DFT results

[DFT-PBE] C3 Ge1 Ta4 (P4̄3m, cubic): heat of formation = 0.1 eV atom⁻¹
[SevenNet-0 (machine-learned potential)] Al1 Lu2 O6 Sc1 (I4/m, tetragonal): lowest zone-centre optic mode frequency (negative when imaginary) = -238.5 cm^-1
[PET-MAD-S 1.6 (machine-learned potential)] Ga1 Sn11 (Cm, monoclinic): average volume per atom = 27 Å^3/atom
[DFT-PBEsol] beta′-AgZn: DOS within ~0.2 eV of E_F = 0.244 states/eV per atom, ⟨v_F⟩ = 14.08 10⁵ m/s
[DFT-PBE] Al5 Co1 Tm3 (R3̄, rhombohedral): unit-cell edge length a = 8.074 Å, lattice constant c = 18.45 Å
[DFT (LDA)] zinc-blende boron nitride, +2% biaxial strain in the (001) plane, other dimensions held: calculated electronic band gap = 4.0 eV [experiment: unstrained BN (zincblende, F-43m): band gap 6.36 eV (298 K)]
[PET-OMat-S (machine-learned potential)] ScInN2 (R-3m), +1.2% biaxial strain in the (0001) plane: lowest zone-centre optic mode frequency (negative when imaginary) = 129.8 cm^-1
[DFT-r2SCAN] stannite Cu2HgSiTe4 (I-42m): unit-cell edge length a = 6.152 Å, lattice constant c = 11.85 Å, crystallographic density D_x = 6.416 g/cm^3, average nearest-neighbour interatomic distance = 2.597 Å [experiment: a = 6.095 Å (tetragonal), density 6.5416 g/cm³ (tetragonal, calculated from X-ray cell)]
[DFT-PBE] ordered Hf₀.₄Zr₀.₆O₂ (C2/m, monoclinic): average volume per atom = 11 Å^3/atom
[Tersoff (force field)] ordered Ge₀.₂₅Si₀.₇₅ (P4̄m2, tetragonal), +2.4% biaxial strain in the (100) plane (remark: without LO-TO splitting): highest optical phonon frequency at Γ = 503 cm^-1 [experiment: Ge0.25Si0.75 (diamond-type random alloy, Fd-3m): highest zone-centre phonon 502 cm⁻¹ (film, 300 K, Raman scattering)]
[rev-vdW-DF2] Bi3 Ge1 Sb1 Te7 (P3m1, trigonal), -4.5% biaxial strain in the (0001) plane: strain perpendicular to the (0001) plane = 5.200 %
[PET-MAD-S 1.6+D3(BJ) (machine-learned potential)] AlCl3 (C2/m), +1.2% biaxial strain in the (001) plane: strain energy per atom = 2.047 meV per atom, average in-plane stress (σ_xx + σ_yy)/2 (tensile > 0) = 1.205 GPa